DFT results

Crystal	Space group	System	Theory	Remark	Result	expt.
tetragonal carbon dioxide	P42/mnm	-	r2SCAN+rVV10	-	cell volume per atom 13.0 Å³ per atom	CO2 (Pa-3): volume 14.82 Å³/atom (150 K, diffraction)
monoclinic Pd2Pt2La4As3P	C2	biaxially strained by +2% in the (001) plane	DFT (PBEsol)	-	cell volume per atom 21.9 Å³ per atom	-
ZrRuCoMg	F-43m	on the lattice of ZrRuCoAl	HISS	doubtful: the cells may be in different spin or electronic states, so their differences needn't come from the stated change	magnetization M 0.22 μB/atom	-
orthorhombic Ag2BaSiS3Se	Cmm2	-	DFT (PBEsol)	-	harmonic mean of the directional hole effective masses 0.455 m_0	-
orthorhombic PbMgKCs	Amm2	-	r2SCAN meta-GGA	-	D_calc 3.715 g cm⁻³; mean nearest-neighbour distance 3.401 Å; cell parameter a 6.742 Å; b-axis lattice constant 11.74 Å; unit-cell parameter c 9.112 Å; smallest separation between any lead atom and another atom 2.828 Å	-
orthorhombic C5H12Cl2N2Pd	P212121	under 1.5 GPa	r2SCAN+rVV10	-	longest Cl–neighbour distance in the first coordination sphere 2.792 Å; volumetric change -7.398 %	-
monoclinic In2F3	C2/m	-	GW (G0W0 from r2SCAN)	-	theoretical minimum vertical band gap 3.636 eV; median optical transition energy E_med 6.273 eV	-
C34H22S4	C2/m	at 1.5 GPa	DD-PBE0	doubtful: the k-mesh, or the interpolation on it, may be too coarse	theoretical minimum vertical band gap 1.473 eV	-
trigonal NbScN2	P-3m1	-	PET-OMAD-S (machine-learned potential)	-	formation energy per atom -1.70 eV atom⁻¹	-
cubic sodium tetraselenoantimonate	-	-	HSE06 hybrid DFT	-	theoretical minimum vertical band gap 1.826 eV	-
trigonal PuTl2Cl6	P-3m1	-	PET-OMat-S (machine-learned potential)	without LO-TO splitting	top zone-centre optical mode 285 cm⁻¹	-
monoclinic CuCo2Zr2	C2/c	-	r2SCAN meta-GGA	-	cell volume per atom 15.3 Å³ per atom	-
triclinic C10H9IN2O	P-1	-	MS-B86bl	doubtful: it includes the strain energy of another functional's geometry	formation energy per atom -0.05 eV atom⁻¹	-
delafossite AgAlO2	R-3m	-0.75% uniaxial strain along [11-20]	WC	-	m_e* 0.48 m_0	-
rhombohedral K5H4Cl	R-3m	-	r2SCAN meta-GGA	-	formation energy per atom -0.67 eV atom⁻¹	-
tetragonal NbTaSe	P4mm	-	HSE06+D3(BJ)	-	formation energy per atom -0.64 eV atom⁻¹	-
tetragonal pentaniobium trisilicide	I4/mcm	biaxially strained by -2.4% in the (110) plane	HSE06 hybrid DFT	-	theoretical energy band gap 0.00 eV	unstrained Nb5Si3 (I4/mcm): band gap 0 eV (metallic, no gap)
monoclinic Al2Si2S5O	Cm	-	DFT (PBEsol)	-	formation energy per atom -1.08 eV atom⁻¹	-
tetragonal Ni4Pt4MnFe	P4mm	-	rMS-RPBEl	not the ground state; doubtful: it includes the strain energy of another functional's geometry	formation energy per atom -0.19 eV atom⁻¹	-
triclinic C12H12N2Te2	P-1	under 3 GPa	rVV10	-	cell volume per atom 9.8 Å³ per atom	C12H12N2Te2 (P-1) at ambient pressure: volume 11.63 Å³/atom (93 K, diffraction)
Sn9Si7	P3m1	at 2 GPa	DFT (PBEsol)	-	cell volume per atom 26.7 Å³ per atom	-
tetragonal ZnSnPbSe3	I4mm	under 3 GPa	r2SCAN meta-GGA	-	cell parameter a 4.157 Å; unit-cell parameter c 17.09 Å; D_calc 7.062 g cm⁻³; mean nearest-neighbour distance 2.596 Å; d_min(Zn–first shell) 2.440 Å; longest Zn–neighbour distance in the first coordination sphere 2.482 Å	-
tetragonal Al5CoGd	P4/mmm	-	PBEsol+DMFT	-	maximum long-time d-shell magnetic moment in the paramagnetic phase 0.051 μB; largest instantaneous d-shell magnetic moment 1.316 μB; m*/m_band 1.090	-
MoNi3	Pmmm	-	HSE06 hybrid DFT	-	longitudinal sound velocity v_l (polycrystalline) 6.220 km/s; polycrystalline transverse sound velocity 3.219 km/s; elastic Debye temperature θ_D 474.2 K	-